DFT results

| crystal | symmetry | case | theory | calculated band gap [eV] | expt. |
|---|---|---|---|---|---|
| KI | P6_3/mmc, No. 194 | - | GW (G₀W₀@PBE) | 5.84 | KI (B1 (NaCl-type), Fm-3m): band gap = 6.2 eV |
| Ti3S2Se4 | P-3m1, No. 164 | - | LDA (VWN) | 0.00 | - |
| SnPb4Se5 | I4/mmm, No. 139 | - | HSE06 hybrid DFT | 0.37 | - |
| NbNaO2S | P4/mmm, No. 123 | at 5 gigapascals | SCAN | 1.25 | - |
| Sn4S5SeTe2 | Cm, No. 8 | +3% biaxial strain parallel to (010) | r2SCAN meta-GGA | 0.00 | - |
| ε-InSe | P-6m2, No. 187 | - | HSE06@PBE | 0.94 | band gap = 1.31 eV (4 K, near-band-edge photoluminescence peak) |
| AlGa7P8 | P3m1, No. 156 | - | HSE06@PBE | 2.14 | - |
| SnPb3S4 | P4/mmm, No. 123 | - | HSE06 hybrid DFT | 0.21 | - |
| Zr3HfO8 | Pm, No. 6 | (001) biaxial strain, ε_∥ = +2.4%, ε_⊥ = 0 | DFT (PBEsol) | 4.16 | - |
| Sn2Ag3Ni3 | P-4m2, No. 115 | - | PBEsol+SOC | 0.00 | - |
| BiInGa2O6 | R3 | +2.4% shear strain between [1-100] and [0001] | PBE0@PBE | 3.65 | - |
| BiPt2Y5 | I4/mcm, No. 140 | same cell size and shape as Y5Ni2Bi | DFT (PBEsol) | 0.00 | - |